r2SCAN run on δ′-Ti2N finished: volume = 12.6 Å³ per atom [lab value: volume 12.58 Å³/atom (diffraction)]
r2SCAN+rVV10 run on Li3CdAsSe [R-3m, #166], (10-14) facet finished: surface energy = 0.46 J/m²
r2SCAN+rVV10 run on Sr2BeSb2 [Pmmn, #59] finished: net magnetic moment = 0.00 μB per atom
r2SCAN run on Ti2CoAl3 [R-3m, #166] finished: volume = 14.8 Å³ per atom